Simulation summary

NiRhCuZn (F-43m) | r²SCAN | incompressibility 188 GPa
Sc5HfRu6 (Immm) | r²SCAN | incompressibility 161 GPa
CaPt3P (#99) | r²SCAN | incompressibility 157 GPa
CdSnSbAs (#9) | r2SCAN+rVV10 | incompressibility 51 GPa
Y5AlS4 (#87) | r²SCAN | incompressibility 82 GPa
Ca2Sc3Sb4 (#14) | r2SCAN+rVV10 | incompressibility 61 GPa
WC-type RuB | r²SCAN | incompressibility 326 GPa; vs measured: bulk modulus 261 GPa (powder)
Hf4GeAs3 (#164) | r²SCAN | incompressibility 132 GPa
CaPdAlSi2 (#119) | r²SCAN | incompressibility 102 GPa
SrIrAl11 (#12) | r²SCAN | incompressibility 89 GPa
Ca2NbN3 (#15) | r²SCAN | incompressibility 124 GPa
Sm10Au3As8O10 (#87) | r²SCAN | incompressibility 93 GPa
Y4Pd3Si (#25) | r²SCAN | incompressibility 88 GPa
Hf2Ta5Fe6 (R-3m) | r²SCAN | incompressibility 168 GPa
YZn4Ga2 (#65) | r²SCAN | incompressibility 86 GPa
Ag3Zn2 (I4/mmm) | r²SCAN | incompressibility 106 GPa
Zr2N2S (#164) | r²SCAN | incompressibility 168 GPa
Mg2Zn3Ga (#8) | r²SCAN | incompressibility 66 GPa
Mn2Co2Al7 (#12) | r²SCAN | incompressibility 122 GPa
rock-salt SnTe | r2SCAN+rVV10 | incompressibility 47 GPa; vs measured: bulk modulus 37.8 GPa (isotropic average of measured elastic constants)
Ti2PtAl3 (#65) | r²SCAN | incompressibility 144 GPa
WCoP2 (#194) | r²SCAN | incompressibility 229 GPa
Cu2PS3 (#44) | r²SCAN | incompressibility 79 GPa
Ta3W4Mo2 (#164) | r²SCAN | incompressibility 270 GPa
Pd4PtAu (P4/mmm) | r²SCAN | incompressibility 190 GPa
Ca4Au3Ge (#139) | r²SCAN | incompressibility 54 GPa
CaIn (#139) | r²SCAN | incompressibility 38 GPa
Mg3RhSn (Cmcm) | r²SCAN | incompressibility 73 GPa
CaYSe2F (#129) | r²SCAN | incompressibility 63 GPa
rock-salt ScN (Fm-3m) | r²SCAN | incompressibility 213 GPa; vs measured: bulk modulus 221 GPa (powder, synchrotron XRD in a diamond anvil cell to 53.9 GPa)
Sc8Ge3SeS4 (R-3m) | r²SCAN | incompressibility 89 GPa
TbBi2O4Br (#123) | r²SCAN | incompressibility 75 GPa